tetragonal ordered Cs<sub>0.5</sub>Li<sub>0.5</sub>Au (space group P4/mmm, #123), at a pressure of 2 GPa | PBEsol | mean atomic volume 22.2 Å³/atom
paraelectric lithium metaniobate (space group R-3c, #167) | r2SCAN | mean atomic volume 10.6 Å³/atom [experiment: volume 10.29 Å³/atom (diffraction)]
anatase-type tin(IV) oxide | vdW-DF | mean atomic volume 15.2 Å³/atom [experiment: SnO2 (P42/mnm): volume 11.97 Å³/atom (diffraction)]
trigonal CdAl<sub>2</sub>CSi (space group P3m1, #156), at a pressure of 3 GPa | r2SCAN | mean atomic volume 16.9 Å³/atom
orthorhombic LiNb<sub>2</sub>O<sub>5</sub> (space group Cmmm, #65) | PBEsol | mean atomic volume 12.0 Å³/atom
tetragonal tungsten(VI) sulfide (space group P4/ncc, #130) | LDA | mean atomic volume 22.6 Å³/atom
monoclinic YLuTa<sub>2</sub>O<sub>8</sub> (space group P2, #3), biaxially strained by -2.4% in the (010) plane | MACE-MPA-0+D3(BJ) (machine-learned potential) | mean atomic volume 11.9 Å³/atom
triclinic YTaBr<sub>2</sub>Cl<sub>6</sub> (space group P1, #1) | PBE+D3(BJ) | mean atomic volume 29.3 Å³/atom